Computed values

CaFeNiSi2 (I-4m2), -2% biaxial strain in the (001) plane
functional: MACE-MPA-0 (machine-learned potential)
cell volume per atom: 15.1 A^3/atom

FeCoAl (I4mm)
functional: WC
cell volume per atom: 11.5 A^3/atom

C$_2$H$_{18}$CdN$_2$O$_{12}$S$_2$ (P-1), -0.8% isotropic strain within the (001) plane
functional: PET-OMat-S+D3(BJ) (machine-learned potential)
cell volume per atom: 8.9 A^3/atom
experiment: unstrained C2H18CdN2O12S2 (P-1): volume 9.09 Å³/atom (293 K, diffraction)

SrNi2P2 (I4/mmm), +2.4% biaxial strain in the (110) plane
functional: rMS-RPBEl
cell volume per atom: 17.5 A^3/atom

MoFeCoGe (F-43m)
functional: LDA
cell volume per atom: 12.0 A^3/atom

LiScZr$_2$O$_6$ (R3)
functional: HSE06
cell volume per atom: 11.9 A^3/atom

B20 CoSi (P213)
functional: r2SCAN
cell volume per atom: 10.5 A^3/atom

CdIrSn$_2$ (Cmcm)
functional: r2SCAN
cell volume per atom: 21.0 A^3/atom

Ga$_8$P$_2$As$_4$BiSb (I-42m)
functional: PET-OMat-S (machine-learned potential)
cell volume per atom: 24.9 A^3/atom

Ca$_2$LuSbO$_6$ (C2/m)
functional: PBEsol
cell volume per atom: 13.0 A^3/atom

Au$_4$Ga$_3$Sb$_3$ (P3m1)
functional: HSE06
cell volume per atom: 22.1 A^3/atom

VAg2 (Cmcm)
functional: PBEsol
remark: doubtful
cell volume per atom: 16.0 A^3/atom

C$_3$H$_6$N$_8$ (P-1), under 1.5 GPa pressure
functional: r2SCAN+D3(BJ)
cell volume per atom: 7.9 A^3/atom
experiment: C3H6N8 (P-1) at ambient pressure: volume 8.57 Å³/atom (150 K, diffraction)

Ru$_2$As$_3$P (Pm)
functional: HSE06
cell volume per atom: 15.9 A^3/atom

CsNO$_2$ (P3$_1$21)
functional: TPSS
cell volume per atom: 21.9 A^3/atom

TiWCo$_9$Cu (R3m), uniaxial strain ε = +0.75% along [1-100]
functional: EAM (force field)
cell volume per atom: 12.1 A^3/atom